Formula	Space group	System	Theory	Remark	Calculated band-gap energy [eV]	experimental value
BaScO<sub>6</sub>I	P312, #149	lattice parameters set to BaGdO<sub>6</sub>I values	DFT-HSE06	-	3.59	-
Hf3Zr3PdSb2	P-62m	-	mBEEF	-	0.00	-
VTaFe<sub>4</sub>	F-43m, #216	-	DFT-PBEsol	doubtful	0.00	-
ZrIrSi	P-62m, #189	-	SG4	-	0.00	ZrIrSi (Pnma): band gap 0 eV (a metal, no gap)
YInCO	R-3m, #166	-	DFT (LDA)	-	0.45	-
Hf<sub>4</sub>Ga<sub>2</sub>GeC	P-3m1, #164	lattice parameters set to Ti<sub>4</sub>Ga<sub>2</sub>GeC values	DFT-PBEsol	-	0.00	-
RbTaP<sub>2</sub>O<sub>8</sub>	C2/m, #12	-	AM05	-	3.44	-
Ta<sub>6</sub>W<sub>5</sub>Nb	Immm, #71	biaxial ε<sub>∥</sub> = -1.5%, (001) plane	N12	-	0.00	-
C10H14O4Pt	P-1	at 4 GPa	rev-vdW-DF2	-	2.07	-
Mg<sub>3</sub>Hg<sub>3</sub>Se<sub>4</sub>Te<sub>2</sub>	P3m1, #156	-	r²SCAN0	-	1.22	-
C2H18CdN2O12S2	P-1	at 0.5 GPa	B3LYP+SOC	-	6.74	-
ordered Mg<sub>0.4</sub>Hg<sub>0.6</sub>Te	I-4m2, #119	-	B3LYP	-	1.32	-